DFT results

compound  symmetry  case  method  remark  result  measured
In$_{2}$NP  P3m1, #156  -  PBE  without LO-TO splitting  highest Γ-point phonon frequency 468 1/cm  -
YSe  Fm$\bar{3}$m, #225  on the lattice of YS  PBEsol  -  B$_{0}$ 146 GPa  unstrained YSe (Fm-3m): bulk modulus 82 GPa
Ag$_{3}$Au$_{3}$GaSb  R3m, #160  -  PBE  -  mean atomic volume 19 Å3/atom  -
ordered In$_{0.5}$Ga$_{0.5}$Te  I222, #23  -  GW (G0W0@PBEsol)  doubtful: the step to a band edge, which was taken from another method's bands, may not hold here  computed band gap 0.5 eV  -
VTaSe$_{4}$  P$\bar{6}$m2, #187  -0.8% biaxial strain in the (0001) plane  PBE+D3(BJ)  -  mean atomic volume 20 Å3/atom  -
BaMnSb$_{2}$  I4/mmm, #139  +1% biaxial strain in the (001) plane, other dimensions held  HSE06  -  largest atomic spin magnetic moment 4.338 μ_B  BaMnSb2 (I4/mmm): ordered moment 3.95 μB (for Mn, at 4 K, by neutron diffraction, on a single crystal)
In$_{2}$AlB$_{3}$N$_{6}$  P$\bar{6}$, #174  -  HSE06  -  computed minimum direct band gap 3.182 eV  -
GeF$_{2}$  P2$_{1}$2$_{1}$2$_{1}$, #19  +4.5% uniaxial strain along [001], other dimensions held  HSE06@PBE  -  computed minimum direct band gap 5.570 eV  -